Calculated properties

A15 V$_{3}$Au / WC / V/N 14.0 Å³/atom; vs lab value: V3Au (Pm-3m): volume = 15.57 Å³/atom (diffraction)
C$_{8}$H$_{20}$Cu$_{2}$I$_{2}$N$_{4}$S$_{4}$ (space group No. 2), +1.5% isotropic strain within the (010) plane / HSE06+D3 / computed VBM–CBM gap 3.30 eV
Au$_{2}$HgSiSe$_{4}$ (space group No. 121) / DFT (PBEsol) / V/N 24.9 Å³/atom
In$_{3}$Al$_{3}$PSb$_{5}$ (space group No. 25) / DFT (PBEsol) / electronic density of states near the Fermi level (within about 0.4 eV) 0.402 states/eV per atom
SnHg$_{3}$S$_{4}$ (space group No. 215), +2% isotropic strain within the (001) plane / hybrid DFT (HSE06) / computed minimum direct band gap 1.623 eV / ΔE vs. the undeformed cell 2.471 meV atom⁻¹ / average in-plane stress (tensile positive) 0.709 GPa
Sc$_{2}$AsSb (space group No. 166) / optPBE-vdW / electronic density of states near the Fermi level (within about 0.4 eV) 0.210 states/eV per atom
FeCo$_{8}$ (space group No. 139), +1% [100] uniaxial strain / EAM (force field) / ΔE vs. the undeformed cell 0.390 meV atom⁻¹ / σ$_{uniaxial}$ (tensile > 0) 1.343 GPa
Zr$_{4}$Ir$_{4}$Si$_{3}$Ge (space group No. 6), -1.5% [100] uniaxial strain / HISS / V/N 15.8 Å³/atom